Computed values

Q: What does r2SCAN+D3(BJ) give for Hf$_{2}$ZrTi$_{2}$S$_{10}$ (C2/m)?
A: The atomic volume is 21.0 A^3/atom.

Q: What does DFT (PBEsol) give for Rb$_{2}$NaAs (P6$_{3}$/mmc)?
A: The atomic volume is 35.1 A^3/atom.

Task: estimate the DFT (r2SCAN) result for BaO$_{4}$ (C2/c).
Answer: atomic volume 14.0 A^3/atom

Q: What does DFT (r2SCAN) give for Ba$_{2}$InO$_{4}$ (I4/mmm)?
A: The atomic volume is 16.9 A^3/atom.

Task: estimate the r2SCAN+rVV10 result for MgSc$_{5}$Ni$_{4}$ (P4/mmm).
Answer: atomic volume 17.0 A^3/atom

Q: What does DFT (r2SCAN) give for In3GaAsSb3 (Cm)?
A: The atomic volume is 32.0 A^3/atom.

Task: estimate the hybrid DFT (HSE06) result for SrCa$_{4}$O$_{5}$ (C2/m).
Answer: atomic volume 14.5 A^3/atom

Q: What does PET-MAD-S 1.6 (machine-learned potential) give for ullmannite-type IrBiTe?
A: The atomic volume is 23.7 A^3/atom.

Task: estimate the MACE-MPA-0 (machine-learned potential) result for Mg3Pt4Cd (Fmmm).
Answer: atomic volume 16.3 A^3/atom

Task: estimate the DFT (r2SCAN) result for Cd$_{2}$Zn$_{2}$S$_{3}$Te (R3m).
Answer: atomic volume 24.5 A^3/atom

Task: estimate the DFT (r2SCAN) result for BaMg$_{2}$Te$_{2}$S (Imm2).
Answer: atomic volume 29.7 A^3/atom

Q: What does MACE-MPA-0 (machine-learned potential) give for Ru$_{4}$Co$_{4}$Au (I4/mmm)?
A: The atomic volume is 13.2 A^3/atom.

Task: estimate the SevenNet-0 (machine-learned potential) result for Ga8N (I4/mmm).
Answer: atomic volume 17.1 A^3/atom

Task: estimate the DFT (PBEsol) result for Hf$_{2}$TiWNi$_{2}$Si$_{6}$ (Cm).
Answer: atomic volume 14.5 A^3/atom

Q: What does rev-vdW-DF2 give for SnPt$_{2}$O$_{6}$ (C2/m)?
A: The atomic volume is 12.4 A^3/atom.

Q: What does DFT (PBEsol) give for MgCd$_{2}$Zn$_{5}$O$_{8}$ (Pm)?
A: The atomic volume is 12.8 A^3/atom.

Task: estimate the DFT (r2SCAN) result for Pt$_{2}$Al (Pnma).
Answer: atomic volume 14.6 A^3/atom

Task: estimate the SevenNet-0 (machine-learned potential) result for MoPd$_{8}$ (I4/mmm).
Answer: atomic volume 15.4 A^3/atom

Task: estimate the hybrid DFT (HSE06) result for In$_{3}$Ga$_{2}$P$_{5}$ (I$\bar{4}$m2).
Answer: atomic volume 23.4 A^3/atom

When TiSi2 (Fddd) is measured, the volume is 14.14 Å³/atom (diffraction).
Task: estimate the DFT (PBEsol) result for C49-titanium disilicide.
Answer: atomic volume 13.9 A^3/atom

Q: What does DFT (r2SCAN) give for Pt$_{4}$In$_{3}$Ga (Fmmm)?
A: The atomic volume is 17.0 A^3/atom.

Q: What does rigid-ion Morse (force field) give for Mg$_{2}$ZnO$_{3}$ (Cmc2$_{1}$)?
A: The atomic volume is 11.9 A^3/atom.

Task: estimate the SevenNet-l3i5 (machine-learned potential) result for PtNi$_{8}$ (I4/mmm).
Answer: atomic volume 11.4 A^3/atom

Q: What does DFT (PBEsol) give for CeRuSn (C2/m)?
A: The atomic volume is 22.1 A^3/atom.

As measured, PdSi (Pnma) has a volume of 14.51 Å³/atom (diffraction).
Q: What does DFT (r2SCAN) give for MnP-type palladium monosilicide (Pnma)?
A: The atomic volume is 14.8 A^3/atom.

Task: estimate the DFT (PBEsol) result for MnFe$_{5}$ (P6/mmm).
Answer: atomic volume 10.0 A^3/atom

Task: estimate the Stillinger-Weber (force field) result for Hg$_{2}$Zn$_{3}$Se$_{3}$Te$_{2}$ (Cm).
Answer: atomic volume 26.9 A^3/atom

Q: What does hybrid DFT (HSE06) give for NbCoPb (F-43m)?
A: The atomic volume is 17.8 A^3/atom.

Q: What does r2SCAN+D3(BJ)-ATM give for HfZr2NbN4 (P4/mmm)?
A: The atomic volume is 11.6 A^3/atom.

Q: What does r2SCAN+rVV10 give for Ti$_{4}$PbSiN$_{2}$ (P2/m)?
A: The atomic volume is 13.8 A^3/atom.

Task: estimate the DFT (PBEsol) result for La$_{5}$Y$_{3}$Bi$_{4}$As$_{2}$Te$_{2}$ (Cm).
Answer: atomic volume 31.1 A^3/atom

In experiments on Ag2BiO3 (Pc), the volume is 14.99 Å³/atom (diffraction).
Q: What does r2SCANh give for Ag$_{2}$BiO$_{3}$ (Pc)?
A: The atomic volume is 15.1 A^3/atom.